Calculations on half-Heusler BiMgCu (F-43m) with DFT-r2SCAN yield a near-Fermi-level density of states (DOS, window half-width ≈ 0.2 eV) of 0.156 states/eV per atom and a mean magnitude of the group velocity on the Fermi surface of 7.625 10⁵ m/s.
Calculations on KCs<sub>2</sub>OI (P4/mmm) with r2SCAN+D4 yield a hole effective mass m<sub>h</sub>* harmonically averaged over directions of 1.016 m_0 and a Γ-point frequency of the computational cell's topmost phonon branch of 193.3 cm⁻¹.
Measurements on unstrained CdO (rocksalt, Fm-3m) find a highest zone-centre phonon of 262 cm⁻¹ (infrared measurements). Calculations on wurtzite CdO (P6<sub>3</sub>mc) (biaxially strained by +4.5% in the (10-10) plane) with DFT-PBEsol (remark: without LO-TO splitting) yield a highest phonon wavenumber at q = 0 (without LO–TO splitting) of 437 cm⁻¹.
When IrTaGe (F-43m) is measured, the band gap is 1.64 eV (cubic half-Heusler (LiAlSi-type), ceramic, 300 K, UV-vis diffuse reflectance). With AM05, we obtain for half-Heusler IrTaGe a computed band gap of 0.90 eV.
Calculations on Mo<sub>5</sub>Nb<sub>2</sub>V (I4/mmm) with DFT-PBEsol yield a mean atomic volume of 15.5 Å³ per atom.
Calculations on TaLiNa<sub>2</sub>S<sub>4</sub> (P-42m) with DFT-HSE06 yield a computed band gap of 4.20 eV.
Calculations on CsCl-type RhSc with DFT-PBEsol (remark: without LO-TO splitting) yield a highest phonon wavenumber at q = 0 (without LO–TO splitting) of 198 cm⁻¹.
Calculations on PtBaAs<sub>2</sub> (P2/m) with DFT-PBEsol yield a lowest optical phonon frequency at Γ (imaginary shown as negative) of 76.20 cm⁻¹, an electron-phonon interaction constant lambda of 0.176 and an electronic MFP λ<sub>e</sub> (T = 300 K) of 19.02 nm.
Experiment gives unstrained VK3O4 (I-42m) a = 5.93, c = 8.11 Å (diffraction). With DFT-r2SCAN, we obtain for VK<sub>3</sub>O<sub>4</sub> (I-42m) (biaxially strained by +1% in the (001) plane) a cell parameter a of 5.651 Å, a cell parameter along the c axis of 10.11 Å, a ρ of 2.388 g/cm^3, an average nearest-neighbor distance of 2.069 Å, a distance from oxygen to the closest atom in its first coordination shell of 1.721 Å and a d<sub>max</sub> from O to its first coordination shell of 1.721 Å.
Calculations on W<sub>2</sub>YNaO<sub>8</sub> (I-4) (with the lattice vectors of NaBiW<sub>2</sub>O<sub>8</sub>) with MS-B86bl yield a computed lowest direct bandgap of 4.016 eV.
Calculations on AuAl (P-3m1) (2/2 SL) with WC yield a mean atomic volume of 16.8 Å³ per atom.
Calculations on Cd4PbS5 (I4/mmm) with PET-MAD-S 1.6 (machine-learned potential) (remark: without LO-TO splitting) yield a highest phonon wavenumber at q = 0 (without LO–TO splitting) of 286 cm⁻¹.
Calculations on GaCr<sub>4</sub> (I4/m) with DFT-r2SCAN yield a near-Fermi-level density of states (DOS, window half-width ≈ 0.2 eV) of 0.669 states/eV per atom.
Calculations on BaSe3 (C2/m) with DFT-r2SCAN yield an enthalpy of formation of -1.15 eV/atom.
With MS-PBEl, we obtain for AgPtCd<sub>2</sub> (Pmmm) a near-Fermi-level density of states (DOS, window half-width ≈ 0.2 eV) of 0.320 states/eV per atom and a mean magnitude of the group velocity on the Fermi surface of 9.776 10⁵ m/s.
Experiment gives Si0.5Ge0.5 (alloy, amorphous) an optical gap of 1.43 eV (film, hydrogenated a-Si,Ge:H, about 50 at.% Ge, magnetron sputtered, Tauc plot). With M05, we obtain for ordered Si<sub>0.5</sub>Ge<sub>0.5</sub> (P-3m1) (biaxially strained by -0.75% in the (0001) plane) a computed band gap of 1.70 eV.